Computed values

crystal & space group & system & method & remark & result & experiment \\
\hline
rhombohedral FeBiO$_3$ & - & - & PBE & - & volume 13 Å³/atom & volume = 12.47 Å³/atom (295 K, diffraction) \\
NiCo2Se4 & Fd-3m & - & r²SCAN & - & density of states within about 0.4 eV of the Fermi level 0.512 states/eV per atom & - \\
MgCs$_4$As$_2$Cl$_{12}$ & R$\bar{3}$m & +1% (10$\bar{1}$0) biaxial strain & PBE+D3(BJ) & - & calculated band gap 3.2 eV & - \\
Ga7AlP8 & P3m1 & -3% biaxial strain in the (0001) plane, other dimensions held & revPBE & - & hole mass (harmonic mean over directions) 0.286 m_e; energy relative to the unstrained cell 25.32 meV/atom; mean in-plane stress, positive in tension -6.639 GPa & - \\
TaS$_2$ & - & isolated sheet & r²SCAN & - & density of states within about 0.2 eV of the Fermi level 0.505 states/eV per atom & - \\
Ga$_6$Ir$_6$Mg & P6/mmm & - & MACE-MPA-0 (machine-learned potential) & - & shear modulus (Hill average) 30.18 GPa; Young's modulus (Hill average) 85.52 GPa; elastic constant C11 254.6 GPa; elastic constant C12 142.5 GPa; elastic constant C13 113.3 GPa; elastic constant C33 298.4 GPa & - \\
CaCd2Sb2 & P-3m1 & - & PET-OMAD-S (machine-learned potential) & - & lowest optical phonon at the zone centre (negative if imaginary) 44.16 cm⁻¹ & - \\
monoclinic TiNi & - & - & PBEsol & - & shortest distance from Ni to another atom 2.509 Å & - \\
NbO2 & I41/amd & -1% biaxial strain in the (110) plane & PBEsol & - & calculated band gap 0.0 eV & unstrained NbO2 (I41/a): band gap = 0.88 eV \\
HgCd$_5$S$_5$Se & P3m1 & - & Stillinger-Weber (force field) & - & volume 25 Å³/atom & - \\
Zr$_5$CN$_4$ & C2/m & +1% (100) biaxial strain & r²SCAN & - & lattice constant a 10.78 Å; lattice constant b 3.298 Å; lattice constant c 8.070 Å; density 6.992 g/cm³; mean distance to the nearest neighbour 2.286 Å; shortest distance from C to its first shell of neighbours 2.272 Å & - \\
Co$_2$LaGe$_2$ & I4/mmm & - & PBEsol & - & volume 16 Å³/atom & - \\
Eu2InAl3 & R-3m & - & PBEsol & - & density 6.241 g/cm³; mean distance to the nearest neighbour 3.016 Å; lattice constant a 5.687 Å; lattice constant c 14.24 Å; mean distance from the In site to its 6 nearest neighbours 2.886 Å & - \\
liberite (BeLi$_2$SiO$_4$) & - & ε_[010] = +1.5%, uniaxial & optB88-vdW & doubtful: the cell isn't fully relaxed & calculated band gap 5.9 eV & - \\
CrNaN$_2$ & I$\bar{4}$2d & -1.6% (001) biaxial strain & PBE & - & volume 13 Å³/atom & - \\
CoSi & Fm-3m & - & RPBE & doubtful: it includes the strain energy of another functional's geometry & formation energy 0.2 eV/atom & CoSi (P213): formation enthalpy = -100 kJ/mol (298 K) \\